Computed values

We ran MACE-MPA-0+D3(BJ) (machine-learned potential) on cubic Sr₃ZnO₄ in Pm-3m, cubic and found that its V/N is 16 Å^3/atom.
We ran PBEsol on hexagonal Sn₃Ti₃P₈ in P-6, hexagonal (pressurized to 1 GPa) and found that its V/N is 23 Å^3/atom.
When rhombohedral Ge₅Si₃ in R3m, rhombohedral is calculated with LAK, the V/N is 23 Å^3/atom.
When tetragonal Mg₂TeS in P-4m2, tetragonal is calculated with PET-OMat-S (machine-learned potential), the V/N is 28 Å^3/atom.
We ran MACE-MPA-0 (machine-learned potential) on NASICON-type RbSn₂P₃O₁₂ and found that its V/N is 14 Å^3/atom. Experiment gives it a volume of 13.39 Å³/atom (293 K, diffraction).
We ran PBEsol on monoclinic In₂B₅P₂Sb₅ in Cm, monoclinic and found that its V/N is 19 Å^3/atom.
We ran PBE+D3(BJ) on Nb2S3Se in P3m1 and found that its V/N is 19 Å^3/atom.
We ran LDA on BAlNSb in Pmm2 (at 3 GPa) and found that its V/N is 14 Å^3/atom.
When rhombohedral SnZnTe₂ in R-3m, rhombohedral is calculated with PBEsol, the V/N is 26 Å^3/atom.
We ran PBE on double perovskite caesium silver antimony bromide in Fm-3m, cubic and found that its V/N is 37 Å^3/atom.
When trigonal Na₂HgCl₃ in P-3m1, trigonal is calculated with PET-OMAD-S (machine-learned potential), the V/N is 24 Å^3/atom.
We ran PBE on tetragonal Zr₂TiSiO₈ in I-4m2, tetragonal (biaxial ε_∥ = +1%, (001) plane) and found that its V/N is 12 Å^3/atom.